Calculated properties

rhombohedral In2MgSiO6 (space group R-3) / hybrid DFT (HSE06) / volume: 10 Å³/atom
tetragonal ordered Si0.5Ge0.5 (space group P-4m2) / Tersoff (force field) / volume: 21 Å³/atom
trigonal Al9IrMo2 (space group P312) / hybrid DFT (HSE06) / volume: 15 Å³/atom
orthorhombic FeNbTi (space group Imma) / DFT (r2SCAN) / volume: 15 Å³/atom
MnGa2Se4 (space group I-4), -2.4% biaxial strain in the (001) plane / DFT-PBEsol / volume: 24 Å³/atom [expt.: unstrained MnGa2Se4 (I-4): volume 24.76 Å³/atom (diffraction)]
tetragonal AuAg3Y2Mg2 (space group I4mm) / hybrid DFT (HSE06) / volume: 21 Å³/atom
MgZn2O3 (space group I-4m2), at 6 GPa / DFT (r2SCAN) / volume: 11 Å³/atom
MgCu2GeTe3Se (space group Cm) / r2SCAN0 / volume: 27 Å³/atom
trigonal ordered W0.25Mo0.75S0.25Se1.75 (space group P3m1), at 4.5 GPa / r2SCAN+D3(BJ) / volume: 19 Å³/atom
rhombohedral GaPtMg2O6 (space group R3) / r2SCAN-L / volume: 10 Å³/atom
orthorhombic Ru3Ta5 (space group Cmmm) / optB88-vdW / volume: 16 Å³/atom
trigonal BaSi2 / DFT (LDA) / volume: 24 Å³/atom [expt.: volume 25.20 Å³/atom (diffraction)]